BLYP predicts that yttrium aluminum garnet (Y3Al5O12) (remark: without LO-TO splitting) has a top zone-centre optical mode of 820 1/cm. In the lab, it shows a highest zone-centre phonon of 857 cm⁻¹ (garnet, powder, 300 K, Raman spectroscopy).
RPBE predicts that TiN (titanium mononitride) (remark: the same as without the splitting, since it is a metal in RPBE) has a maximum Gamma-point phonon wavenumber with the LO-TO correction of 488 1/cm.